{"compound": "ScNbFeSiGe", "space_group": "Cm", "method": "PBEsol", "volume [Å³ per atom]": 15.3}
{"compound": "MgCdTe2", "space_group": "Cm", "method": "MACE-MPA-0+D3(BJ) (machine-learned potential)", "volume [Å³ per atom]": 34.1}
{"compound": "AgAlO2", "space_group": "Pna21", "system": "Ni substituting for Al, 1 in 8", "experimental value": "undoped AgAlO2 (Pna21): band gap 2.95 eV (powder)", "method": "DD-r2SCANH", "theoretical widest gap near the Fermi level [eV]": 3.422, "theoretical gap between filled and empty levels [eV]": 3.422, "net spin moment of the cell [μB]": 3, "largest spin moment on one atom [μB]": 2.174}
{"compound": "Cu2Al3", "space_group": "P-3m1", "system": "Co-for-Cu substitution, 1-in-12 replacement", "method": "r²SCAN", "remark": "doubtful", "substitution energy [eV]": -1.41}